Simulation summary

When CaTiSiO5 (C2/c) is calculated with r2SCAN+D4, the shear modulus (isotropic average) is 75.2 GPa, the Young's modulus of a randomly oriented polycrystal is 191 GPa, the ν_iso is 0.270, the C11 is 215 GPa, the C12 is 81.5 GPa and the C13 is 66.5 GPa.
We ran BEEF-vdW on CoP (Pnma) and found that its shear modulus (isotropic average) is 108 GPa, its Young's modulus of a randomly oriented polycrystal is 270 GPa, its ν_iso is 0.257, its C11 is 335 GPa, its C12 is 125 GPa and its C13 is 110 GPa.
We ran SCAN on rock-salt YSb (Fm-3m) and found that its shear modulus (isotropic average) is 39.2 GPa, its Young's modulus of a randomly oriented polycrystal is 97.0 GPa, its ν_iso is 0.236, its C11 is 148 GPa, its C12 is 17.6 GPa and its C13 is 17.6 GPa.
We ran optB88-vdW on Fe2TiO4 (Imma) and found that its shear modulus (isotropic average) is 43.2 GPa, its Young's modulus of a randomly oriented polycrystal is 119 GPa and its ν_iso is 0.381.
When xenotime TbPO4 is calculated with DFT-r2SCAN, the shear modulus (isotropic average) is 63.8 GPa, the Young's modulus of a randomly oriented polycrystal is 168 GPa, the ν_iso is 0.317, the C11 is 282 GPa, the C12 is 31.8 GPa and the C13 is 103 GPa.
We ran optB86b-vdW on Ta4AlC3 (P63/mmc) and found that its shear modulus (isotropic average) is 155 GPa, its Young's modulus of a randomly oriented polycrystal is 383 GPa, its ν_iso is 0.237, its C11 is 452 GPa, its C12 is 153 GPa and its C13 is 151 GPa. Experiment gives it a shear modulus of 132 GPa (β, 413 MAX phase), a Young's modulus of 324 GPa and a Poisson's ratio of 0.23 (β).
We ran DFT-PBE on ZnCr2O4 (Fd-3m) and found that its shear modulus (isotropic average) is 64.9 GPa, its Young's modulus of a randomly oriented polycrystal is 174 GPa, its ν_iso is 0.337, its C11 is 250 GPa, its C12 is 142 GPa and its C13 is 142 GPa.
We ran B3LYP on filled skutterudite LaRu4Sb12 and found that its shear modulus (isotropic average) is 51.2 GPa, its Young's modulus of a randomly oriented polycrystal is 130 GPa, its ν_iso is 0.267, its C11 is 189 GPa, its C12 is 44.5 GPa and its C13 is 44.5 GPa. As measured, it has a C11 of 167.6 GPa (single crystal, 77 K, ultrasound).